DFT results

## La2BiAlO6 (Fm-3m)
PBEsol results
atomic volume: 13.6 Å³/atom

## pre-perovskite PbTiO3 (I4/m), -3% biaxial strain in the (001) plane
PBE results
atomic volume: 14.6 Å³/atom
experimental value: unstrained PbTiO3 (I4/m): volume = 14.65 Å³/atom (293 K, diffraction)